BaSrAg4 (P6/mmm)
functional: r2SCAN
average volume per atom: 28.1 Å³ per atom

AgAlP$_2$S$_6$ (P2/c)
functional: HSE06+D3
average volume per atom: 19.5 Å³ per atom

Mg$_2$Ir$_3$Sb (P$\bar{3}$m1)
functional: r2SCAN
average volume per atom: 15.4 Å³ per atom

K$_4$PbGe$_3$ (I$\bar{4}$)
functional: r2SCAN
average volume per atom: 33.5 Å³ per atom

WTc$_2$H (Immm)
functional: vdW-DF-cx
average volume per atom: 11.5 Å³ per atom

Cs$_2$Si$_2$O$_3$Se$_2$ (P$\bar{4}$3m)
functional: HSE06
average volume per atom: 31.5 Å³ per atom

CoMn$_3$N$_4$ (C2/m)
functional: r2SCAN
average volume per atom: 8.8 Å³ per atom

TlCl (Cmmm)
functional: r2SCAN
average volume per atom: 31.4 Å³ per atom
observed: TlCl (Pm-3m): volume = 29.68 Å³/atom (diffraction)

Re$_4$Ge$_2$Si$_5$ (P$\bar{4}$c2)
functional: r2SCAN
average volume per atom: 14.1 Å³ per atom

CsIn$_2$Sb$_2$ (P$\bar{3}$m1)
functional: r2SCAN+rVV10
average volume per atom: 37.5 Å³ per atom

KGa$_5$Te$_8$ (P2)
functional: r2SCAN
average volume per atom: 34.1 Å³ per atom

chalcopyrite AgAlS$_2$
functional: r2SCAN
average volume per atom: 21.2 Å³ per atom
observed: volume = 20.80 Å³/atom (diffraction)

KWO$_3$ (Pm$\bar{3}$m)
functional: r2SCAN
average volume per atom: 12.1 Å³ per atom

Ba$_8$Al$_{16}$O$_{31}$ (P312)
functional: r2SCAN
average volume per atom: 15.1 Å³ per atom

Pr$_2$Si$_2$O$_7$ (P2$_1$/c)
functional: r2SCAN
average volume per atom: 14.1 Å³ per atom
observed: volume = 13.87 Å³/atom (diffraction)

Y$_3$Rh (Pnma)
functional: r2SCAN
average volume per atom: 27.3 Å³ per atom